DFT results

| compound | symmetry | system | method | result | experiment |
|---|---|---|---|---|---|
| H₄K₂Mg | I4/mmm, no. 139 | +1.2% biaxial strain in the (001) plane | PBEsol | mean atomic volume 15.5 Å^3/atom | unstrained H4K2Mg (I4/mmm): volume 15.82 Å³/atom (diffraction) |
| F₆K₂MnNi | R3m, no. 160 | - | PBE+U | ΔH_f -2.83 eV/atom | - |